Computed values

orthorhombic magnesium ferrite [Imma] by r2SCAN meta-GGA -> formation enthalpy -2.08 eV per atom; vs measured: MgFe2O4 (magnesioferrite, inverse spinel, Fd-3m): formation enthalpy -1427 kJ/mol (298 K)
tetragonal HfAu [P4/nmm] by r2SCAN+D4 -> formation enthalpy -0.57 eV per atom
orthorhombic aluminium oxychloride [Pmmn] by SCAN -> formation enthalpy -2.67 eV per atom; vs measured: formation enthalpy -794.8 kJ/mol (powder, 298 K, solution calorimetry)
InBr [Cmcm] by HSE06 hybrid DFT -> formation enthalpy -0.73 eV per atom; vs measured: formation enthalpy -175 kJ/mol (TlI type)